First-principles data

LaRhP [I4_1md, no. 109]
functional: r2SCAN+rVV10
calculated electronic band gap: 0.00 eV
lab value: band gap 0 eV (a metal, no gap)

Re2SSeTe2 [R3m, no. 160]
functional: r2SCAN+rVV10
DOS near E_F (about ±0.2 eV): 0.529 states/eV per atom
spin polarization near the Fermi level: 70.60 %
largest atomic spin magnetic moment: 1.000 μ_B

RuPt5 [Cmmm, no. 65], constrained to the RuIr5 lattice
functional: MACE-MPA-0 (machine-learned potential)
wavenumber of the lowest-lying optical phonon at the Brillouin zone centre (negative if imaginary): 117.1 1/cm

InGaAlN3 [Cm, no. 8]
functional: SCAN
remark: doubtful: it includes the strain energy of another functional's geometry
E_form: -0.77 eV per atom

Pt5GaP [P4/mmm, no. 123]
functional: r2SCAN+SOC
DOS near E_F (about ±0.2 eV): 0.155 states/eV per atom

K3AuSe2 [R-3c, no. 167]
functional: SOGGA11
remark: doubtful: it includes the strain energy of another functional's geometry
E_form: -0.76 eV per atom

MnCo2Zn4 [R-3m, no. 166], constrained to the MnCo2Al4 lattice
functional: r²SCAN
remark: doubtful: the cells may differ in a second way, such as a distortion that only some of them made, so their differences needn't come from the stated change
wavenumber of the lowest-lying optical phonon at the Brillouin zone centre (negative if imaginary): 98.03 1/cm

B5P2As2Sb [R3m, no. 160]
functional: PET-MAD-S 1.6 (machine-learned potential)
isotropic shear modulus μ (Hill approximation): 120.2 GPa
VRH-averaged elastic modulus E: 279.7 GPa
second-order elastic constant C11: 311.3 GPa
second-order elastic constant C12: 62.82 GPa
second-order elastic constant C13: 37.78 GPa
second-order elastic constant C33: 347.2 GPa

TiTa2Mo3 [P4/mmm, no. 123]
functional: optPBE-vdW
remark: without LO-TO splitting
maximum zone-center phonon frequency (no LO-TO splitting): 261 1/cm

YScIn2N4 [C2/m, no. 12]
functional: r²SCAN
unit-cell edge length a: 10.77 Å
cell length b: 3.336 Å
c: 5.799 Å
volumetric mass density: 6.797 g/cc
avg. NN distance r_NN: 2.303 Å
angle β between the conventional lattice vectors a and c: 100.2 deg

Sr2ZnSi [Amm2, no. 38]
functional: HSE
calculated electronic band gap: 0.00 eV

BaSr2NiO4 [C2/c, no. 15]
functional: HSE
average bond length from Ba to its 7 closest atoms: 2.744 Å
average bond length from Sr to its 7 closest atoms: 2.669 Å

Pt3Mg [Pm-3m, no. 221]
functional: GGA-PBEsol
E_form: -0.57 eV per atom
lab value: formation enthalpy -178 kJ/mol (at 298 K, by solution calorimetry)

antifluorite lithium telluride
functional: r²SCAN
calculated electronic band gap: 2.94 eV

L12 titanium trialuminide [Pm-3m, no. 221], uniaxial [110] strain of +1%, laterally clamped
functional: HSE12s
wavenumber of the lowest-lying optical phonon at the Brillouin zone centre (negative if imaginary): 265.4 1/cm

VCdBr4 [C2/m, no. 12]
functional: HSE06+D3(BJ)
hole effective mass m_h* harmonically averaged over directions: 2.256 m_0
isotropic shear modulus μ (Hill approximation): 13.18 GPa
VRH-averaged elastic modulus E: 33.78 GPa
largest atomic spin magnetic moment: 2.710 μ_B
Poisson's ratio (Voigt–Reuss–Hill average): 0.281

Ga3P2As [Imm2, no. 44], constrained to the Al3P2As lattice
functional: TASK
calculated electronic band gap: 2.29 eV

In2Ga3AlSb6 [P3m1, no. 156]
functional: GGA-PBEsol
isotropic shear modulus μ (Hill approximation): 24.36 GPa
VRH-averaged elastic modulus E: 62.22 GPa
second-order elastic constant C11: 81.51 GPa
second-order elastic constant C12: 33.61 GPa
second-order elastic constant C13: 22.84 GPa
second-order elastic constant C33: 97.33 GPa

shirokshinite (KNaMg2Si4O10F2)
functional: HSE
E_form: -2.95 eV per atom

SnGe2SiO8 [P-4]
functional: TASK
m_e*: 0.76 m_0

CaYGe2 [Amm2, no. 38], constrained to the CaYSi2 lattice
functional: GGA-PBEsol
DOS near E_F (about ±0.2 eV): 0.534 states/eV per atom
average band velocity magnitude at E_F: 3.714 10⁵ m/s
ħω_p (directional average): 3.399 eV
ρ × λ (directional average): 18.76 10⁻¹⁶ Ω m²

yttrium fluorosulfide [Pnma, no. 62], -3% (001) biaxial strain
functional: r2SCAN+D3(BJ)
wavenumber of the lowest-lying optical phonon at the Brillouin zone centre (negative if imaginary): 42.08 1/cm
direction-averaged optical dielectric constant: 4.295
zero-frequency electronic refractive index (directional average): 2.072

InAl2GaSb4 [I-4, no. 82]
functional: HSE
remark: doubtful: it includes the strain energy of another functional's geometry
E_mix (ref. InAl3Sb4 and InGa3Sb4, both I-42m): 1.805 meV per atom

Ge3Se2S [P-1]
functional: r2SCAN+rVV10
average volume per atom: 23.0 Å3/atom